Q: What does r2SCAN+D3(BJ) give for trigonal MoSSe [No. 156]?
A: The atomic volume is 19.1 Å^3/atom.

Task: estimate the PBEsol result for rutile titanium dioxide [No. 136] (ε_biax = +0.5% in the (001) plane).
Answer: atomic volume 10.4 Å^3/atom
In experiments on unstrained TiO2 (P42/mnm), the volume is 10.41 Å³/atom (diffraction).

Task: estimate the PBEsol result for orthorhombic Lu2IrCoC2 [No. 47].
Answer: length of lattice vector a 3.563 Å, b-axis lattice constant 3.789 Å, c lattice constant 6.431 Å, calculated density 11.96 g/cm³ and average distance from each atom to its closest neighbor 2.033 Å

Q: What does PBE give for hexagonal NbWCo6 [No. 187] (ferromagnetic)?
A: The length of lattice vector a is 5.130 Å, the c lattice constant is 4.120 Å, the calculated density is 11.15 g/cm³ and the average distance from each atom to its closest neighbor is 2.489 Å.

Q: What does PBEsol give for ErNbO4 [I-4m2] (-1% biaxial strain in the (001) plane) (remark: doubtful: the average over energy may be far from the value at the Fermi level itself, and can even change the other way)?
A: The N(E) within ~0.2 eV of EF is 1.071 states/eV per atom.

Task: estimate the PBE result for Ta3V3GaGe [R3].
Answer: atomic volume 15.7 Å^3/atom

Q: What does PET-OMat-S (machine-learned potential) give for cubic PtAsCu6 [No. 225]?
A: The bulk elastic modulus is 151 GPa.

Q: What does PBEsol give for orthorhombic FeAlF5 [No. 71] (+1.5% [010] uniaxial strain)?
A: The largest local spin magnetic moment μ_spin is 3.561 Bohr magnetons, the ΔE vs. the undeformed cell is 0.749 meV atom⁻¹ and the stress along the uniaxial loading direction (positive for tension) is 2.049 GPa.

Task: estimate the rSCAN result for hexagonal TaNbC2 [No. 187].
Answer: N(E) within ~0.2 eV of EF 0.807 states/eV per atom and mean magnitude of the group velocity on the Fermi surface 3.547 10⁵ m/s

Q: What does PBE+U give for monoclinic LiV3O2F6 [No. 14]?
A: The net spin moment is 0.50 μB/atom.

Task: estimate the MACE-MPA-0 (machine-learned potential) result for tetragonal CoPtAl2 [No. 123].
Answer: shear modulus (VRH average) 68.84 GPa, aggregate Young's modulus Y (VRH) 184.8 GPa, elastic constant C11 299.4 GPa, elastic constant C12 115.1 GPa, elastic constant C13 175.9 GPa and elastic constant C33 225.9 GPa

Task: estimate the PBEsol result for Zn3S2Se [P3m1] (+4.5% biaxial strain in the (0001) plane).
Answer: CBM effective mass 0.13 m_0

Q: What does PW91 give for trigonal Rb2PtC2 [No. 164] (remark: doubtful)?
A: The directionally averaged hole effective mass (harmonic mean) is 0.488 m_0.

Task: estimate the PBEsol result for L10 PdNi.
Answer: calculated density 10.88 g/cm³ and average distance from each atom to its closest neighbor 2.590 Å

Q: What does PBE give for RhCuAl [Fmmm]?
A: The calculated density is 7.589 g/cm³, the average distance from each atom to its closest neighbor is 2.517 Å, the b-axis lattice constant is 7.288 Å, the c lattice constant is 9.467 Å and the average Rh-site bond length (9 nearest neighbors) is 2.676 Å.

Q: What does LDA give for Cd2ZnSTe2 [Imm2] (+1% biaxial strain in the (001) plane)?
A: The ΔE vs. the undeformed cell is 0.842 meV atom⁻¹ and the half-trace of the in-plane stress tensor (compression negative) is 0.536 GPa.

Q: What does PBEsol give for cubic gold dioxide [No. 227] (remark: doubtful)?
A: The N(E) within ~0.4 eV of EF is 0.912 states/eV per atom.

Task: estimate the PBE result for a 2D form of HfSTe (remark: without LO-TO splitting).
Answer: highest phonon wavenumber at q = 0 (without LO–TO splitting) 298 cm^-1

Q: What does PBEsol give for antifluorite rubidium sulfide (ε_biax = -1% in the (001) plane)?
A: The atomic volume is 37.0 Å^3/atom.
In experiments on unstrained Rb2S (Fm-3m), the volume is 37.31 Å³/atom (diffraction).

Q: What does MACE-MPA-0 (machine-learned potential) give for hexagonal barium zirconium selenide [No. 194] (under an applied pressure of 3 GPa)?
A: The atomic volume is 27.4 Å^3/atom.

Task: estimate the PBEsol result for rhombohedral HfNb4C2N3 [No. 160] (ε_biax = -1.6% in the (0001) plane).
Answer: length of lattice vector a 3.083 Å, c lattice constant 39.04 Å, calculated density 9.553 g/cm³, average distance from each atom to its closest neighbor 2.187 Å, minimum first-shell coordination distance d_min of N 2.177 Å and longest N–X distance (X = first-shell neighbor) 2.243 Å

Task: estimate the PBEsol result for Ti2CN [P4/mmm] (at 8 GPa).
Answer: frequency of the lowest Γ-point optical mode (negative values denote imaginary frequencies) 306.5 cm^-1

Task: estimate the PBE result for monoclinic BaZrAl4Ge4 [No. 10] ((001) in-plane biaxial strain of -1.5%, no out-of-plane cell relaxation).
Answer: average distance from each atom to its closest neighbor 2.613 Å, minimum first-shell coordination distance d_min of Ba 3.103 Å and longest Ba–X distance (X = first-shell neighbor) 3.644 Å

Task: estimate the MACE-MPA-0 (machine-learned potential) result for tetragonal Ba2ZrTaO6 [No. 123] (-2% [100] uniaxial strain).
Answer: ΔE vs. the undeformed cell 4.725 meV atom⁻¹ and stress along the uniaxial loading direction (positive for tension) -5.271 GPa